Calculated properties

At the DFT (r2SCAN) level, ordered Sn$_2$ZnS$_{1.5}$Se$_{1.5}$ (space group C2/m) (P = 1.5 GPa) shows an a-axis length of 20.68 angstrom, a b-axis length of 3.911 angstrom, a unit-cell parameter c of 7.158 angstrom, a D$_{calc}$ of 5.693 g cm⁻³, an average distance from each atom to its closest neighbor of 2.708 angstrom and a minimum first-shell coordination distance d$_{min}$ of S of 2.483 angstrom.

At the DFT (r2SCAN) level, MgHg$_5$Te$_6$ (space group P3m1) shows an a-axis length of 4.635 angstrom, a unit-cell parameter c of 22.79 angstrom, a D$_{calc}$ of 7.022 g cm⁻³, an average distance from each atom to its closest neighbor of 2.837 angstrom, a minimum first-shell coordination distance d$_{min}$ of Mg of 2.808 angstrom and a first-shell Mg bond distance (max.) of 2.815 angstrom.

In the lab, AgInSe2 (R-3m) shows a = 3.947, c = 19.884 Å (α-NaFeO2 type, 300 K, metastable high-pressure phase at 1 bar). In the lab, AgInSe2 (chalcopyrite, I-42d) shows a density of 5.81 g/cm³ (X-ray). According to DFT (r2SCAN), AgInSe$_2$ (space group R$\bar{3}$m) has an a-axis length of 3.965 angstrom, a unit-cell parameter c of 19.89 angstrom, a D$_{calc}$ of 7.003 g cm⁻³, an average distance from each atom to its closest neighbor of 2.806 angstrom, a minimum first-shell coordination distance d$_{min}$ of In of 2.786 angstrom and a first-shell In bond distance (max.) of 2.786 angstrom.

In the lab, Sr2In2O5 (Ima2) shows a = 15.84, b = 6.049, c = 5.81 Å (diffraction, on the paper's own axes). According to hybrid DFT (HSE06), brownmillerite Sr2In2O5 (space group Ima2) (-0.5% uniaxial strain along [010]) has an a-axis length of 15.89 angstrom, a b-axis length of 6.042 angstrom, a unit-cell parameter c of 5.852 angstrom, a D$_{calc}$ of 5.733 g cm⁻³, an average distance from each atom to its closest neighbor of 2.161 angstrom and a minimum first-shell coordination distance d$_{min}$ of In of 2.023 angstrom.

According to DFT (r2SCAN), AgAu$_4$PdSn$_2$ (space group Pm) has an a-axis length of 4.450 angstrom, a b-axis length of 6.423 angstrom, a unit-cell parameter c of 5.242 angstrom, a D$_{calc}$ of 13.74 g cm⁻³ and an average distance from each atom to its closest neighbor of 2.827 angstrom.

At the DFT (r2SCAN) level, Nb$_7$Co$_6$ (space group R$\bar{3}$m) (+1% [11$\bar{2}$0] uniaxial strain) shows an a-axis length of 4.958 angstrom, a unit-cell parameter c of 25.76 angstrom, a D$_{calc}$ of 9.067 g cm⁻³, an average distance from each atom to its closest neighbor of 2.527 angstrom, a minimum first-shell coordination distance d$_{min}$ of Nb of 2.497 angstrom and a first-shell Nb bond distance (max.) of 3.162 angstrom.

At the hybrid DFT (HSE06) level, Zn$_3$In$_2$Se$_6$ (space group R3) (+0.75% [11$\bar{2}$0] uniaxial strain) shows an a-axis length of 7.035 angstrom, a unit-cell parameter c of 20.00 angstrom, a D$_{calc}$ of 5.200 g cm⁻³, an average distance from each atom to its closest neighbor of 2.485 angstrom, a minimum first-shell coordination distance d$_{min}$ of Se of 2.408 angstrom and a first-shell Se bond distance (max.) of 2.639 angstrom.

At the DFT (r2SCAN) level, Hf$_2$CN (space group Pmm2) shows an a-axis length of 4.572 angstrom, a b-axis length of 4.575 angstrom, a unit-cell parameter c of 9.146 angstrom, a D$_{calc}$ of 13.30 g cm⁻³ and an average distance from each atom to its closest neighbor of 2.265 angstrom.

At the r2SCAN+D3(BJ) level, Al$_3$B$_3$N$_5$Sb (space group Cm) shows an a-axis length of 14.99 angstrom, a b-axis length of 2.853 angstrom, a unit-cell parameter c of 10.61 angstrom, a D$_{calc}$ of 2.896 g cm⁻³, an average distance from each atom to its closest neighbor of 1.645 angstrom and a β (conventional cell) of 129.5 degrees.

At the DFT (r2SCAN) level, Ba3Sr5Mg (space group Imm2) (+1.5% biaxial strain in the (010) plane) shows an a-axis length of 5.134 angstrom, a b-axis length of 13.60 angstrom, a unit-cell parameter c of 14.07 angstrom, a D$_{calc}$ of 2.955 g cm⁻³, an average distance from each atom to its closest neighbor of 4.029 angstrom and a minimum first-shell coordination distance d$_{min}$ of Mg of 3.945 angstrom.

Experimentally, HfPtGe (Pnma) has a = 6.603, b = 3.95, c = 7.617 Å (quoted from experiment, on the paper's own axes). According to DFT (r2SCAN), HfPtGe (space group Pnma) (+0.5% isotropic strain within the (010) plane) has an a-axis length of 6.669 angstrom, a b-axis length of 3.943 angstrom, a unit-cell parameter c of 7.701 angstrom, a D$_{calc}$ of 14.64 g cm⁻³, an average distance from each atom to its closest neighbor of 2.595 angstrom and a minimum first-shell coordination distance d$_{min}$ of Hf of 2.755 angstrom.

At the r2SCAN+rVV10 level, SnMoS$_2$Se$_2$ (space group C2/m) shows an a-axis length of 13.20 angstrom, a b-axis length of 3.504 angstrom, a unit-cell parameter c of 6.598 angstrom, a D$_{calc}$ of 5.320 g cm⁻³, an average distance from each atom to its closest neighbor of 2.506 angstrom and a β (conventional cell) of 116.7 degrees.

At the DFT (r2SCAN) level, CaPbTi$_2$O$_6$ (space group P4mm) (remark: doubtful) shows an a-axis length of 3.844 angstrom, a unit-cell parameter c of 8.338 angstrom and an average distance from each atom to its closest neighbor of 1.985 angstrom.

According to DFT-PBEsol, LaO$_2$ (space group C2/m) has an a-axis length of 6.747 angstrom, a b-axis length of 4.094 angstrom, a unit-cell parameter c of 6.606 angstrom, a D$_{calc}$ of 6.278 g cm⁻³, an average distance from each atom to its closest neighbor of 2.085 angstrom and a β (conventional cell) of 97.68 degrees.

According to hybrid DFT (HSE06), Li2MgCl4 (space group Cmmm) has an a-axis length of 7.312 angstrom, a b-axis length of 10.38 angstrom, a unit-cell parameter c of 3.628 angstrom, a D$_{calc}$ of 2.171 g cm⁻³ and an average distance from each atom to its closest neighbor of 2.513 angstrom.

According to DFT-PBEsol, TiCdMg$_2$ (space group P4/mmm) has an a-axis length of 4.201 angstrom, a unit-cell parameter c of 4.354 angstrom, a D$_{calc}$ of 4.515 g cm⁻³ and an average distance from each atom to its closest neighbor of 2.970 angstrom.